DFT results

| compound | space group | system | experiment | method | remark | result |
|---|---|---|---|---|---|---|
| cubic boron phosphide | - | - | BP (F-43m): smallest direct gap = 4.25 eV (film, photo- and electroreflectance) | hybrid DFT (HSE06) | - | calculated smallest direct gap 4.363 eV |
| AuNiO2 | R-3m | - | - | DFT (r2SCAN) | - | density of states within about 0.2 eV of the Fermi level 0.447 states/eV per atom; mean Fermi velocity 3.063 10⁵ m/s; spin polarisation near the Fermi level 75.33 %; largest spin moment on one atom 1.148 μB |
| calcium orthostannate | Pbam, no. 55 | - | - | rigid-ion Morse (force field) | - | lowest optical phonon at the zone centre (negative if imaginary) 93.34 cm⁻¹ |
| Ti2VC3 | Immm, no. 71 | - | - | PET-OMat-S (machine-learned potential) | - | shear modulus (Hill average) 181.9 GPa; Young's modulus (Hill average) 443.9 GPa; Poisson's ratio (Hill average) 0.220; longitudinal speed of sound in a polycrystal 9.892 km/s; transverse speed of sound in a polycrystal 5.925 km/s; elastic Debye temperature 913.3 K |
| TiTaCN | R-3m, no. 166 | - | - | HISS+SOC | - | density of states within about 0.2 eV of the Fermi level 0.261 states/eV per atom |
| Al3PAsSb | C2221, no. 20 | pressurized to 4.5 GPa | - | PET-OMat-S+D3(BJ) (machine-learned potential) | - | volume 22 Å³ per atom |
| Na2HgSiSe4 | I-42m, no. 121 | - | - | DFT (r2SCAN) | - | calculated band gap 1.0 eV |
| ordered AlP0.5As0.25Sb0.25 | Amm2, no. 38 | (001) in-plane biaxial strain of -1.5% | - | DFT (PBEsol) | - | calculated band gap 0.2 eV |
| Si2CGe | P-4m2, no. 115 | pressurized to 5 GPa | - | DFT (r2SCAN) | - | change in volume -3.688 % |
| SrIn5 | F-43m | - | - | DFT-LDA | - | formation energy -0.2 eV per atom |
| Ta3NbMo2 | P4/mmm | - | - | DFT (r2SCAN) | - | resistivity from phonons at 300 K (in the basal plane) 11.72 μΩ cm; resistivity from phonons at 300 K (along c) 21.00 μΩ cm; electron-phonon coupling constant λ 0.641; electrons' mean free path at 300 K 5.734 nm |
| Cd3In3P3SeS2 | Cm, no. 8 | - | - | DFT (PBEsol) | - | formation energy -0.4 eV per atom |
| K5H4Br | Immm, no. 71 | lattice fixed to that of K5H4Cl | - | DFT (r2SCAN) | - | lowest optical phonon at the zone centre (negative if imaginary) -29.31 cm⁻¹; mean electronic relative permittivity 2.573; long-wavelength refractive index (mean over directions) 1.604 |
| La2CuPtAu2Ge4 | C222, no. 21 | - | - | optB88-vdW | - | density of states within about 0.4 eV of the Fermi level 0.358 states/eV per atom |
| indium oxide | P63/mmc, no. 194 | pressurized to 2 GPa | In2O3 (R-3c) at ambient pressure: volume = 12.61 Å³/atom (diffraction) | DFT (PBEsol) | - | volume 13 Å³ per atom |
| Gd3Rb2TlS6 | C2/m | - | - | DFT (PBEsol) | - | calculated band gap 1.7 eV |
| AlSCl | R3m, no. 160 | - | - | HSE06+BSE | - | binding energy of the lowest direct exciton 0.671 eV; energy of the lowest bright exciton 4.584 eV; refractive index at 589 nm with excitons 2.076 |
| AgBiSe | Pnma, no. 62 | - | - | PET-MAD-S 1.6 (machine-learned potential) | - | volume 31 Å³ per atom |
| MgGa5O8 | F-43m, no. 216 | - | - | r²SCAN-L | - | density of states within about 0.4 eV of the Fermi level 0.086 states/eV per atom |
| Sc3SnTe2 | Immm, no. 71 | - | - | DFT (PBEsol) | - | lowest optical phonon at the zone centre (negative if imaginary) 56.82 cm⁻¹ |
| SnPb3S8 | R-3, no. 148 | - | - | r²SCAN+rVV10 | - | formation energy -0.4 eV per atom |
| Pt3CuAl2 | P3m1, no. 156 | - | - | WC | - | density of states within about 0.2 eV of the Fermi level 0.485 states/eV per atom |
| In3Ga3Sb2P4 | Cm, no. 8 | - | - | DFT (PBEsol) | - | bulk modulus 62 GPa |
| Zr2PbGeS6Se2 | Cm, no. 8 | - | - | rVV10 | doubtful: the cell and its end members may not have kept one structure | energy of mixing from ZrGeS3Se and ZrPbS3Se in the Cmc21 structure 15.00 meV/atom |
| Ga2Al2P3Sb | Cm | - | - | DFT (PBEsol) | doubtful | static dielectric constant 13 |
| Cu3Au-type HfIr3 | - | sheared by +1.5% between the [001] and [110] axes | - | HISS | - | calculated band gap 0.0 eV |
| rock-salt lithium chloride | - | - | density = 2.07 g/cm³ (theoretical density), a = 5.13 Å (cF8) | DFT (PBEsol) | - | density 2.170 g/cm³; mean distance to the nearest neighbour 2.531 Å; lattice constant a 5.063 Å; mean distance from the Li site to its 6 nearest neighbours 2.531 Å |
| InBPAs | Pmm2, no. 25 | - | - | r²SCAN+D4 | - | formation energy 0.0 eV per atom |
| ordered Al0.5In0.5SiS3 | Cm, no. 8 | uniaxially strained by +2.4% along [100] | - | rVV10 | without LO-TO splitting | highest zone-center phonon 550 cm⁻¹ |
| HfVAl2 | I4/mmm | - | - | hybrid DFT (HSE06) | without LO-TO splitting | highest zone-center phonon 322 cm⁻¹ |
| La3NAs2 | Immm, no. 71 | - | - | DFT (r2SCAN) | without LO-TO splitting | highest zone-center phonon 276 cm⁻¹ |
| LaHfGa2 | Cmmm | - | - | vdW-DF2 | - | density of states within about 0.4 eV of the Fermi level 0.913 states/eV per atom |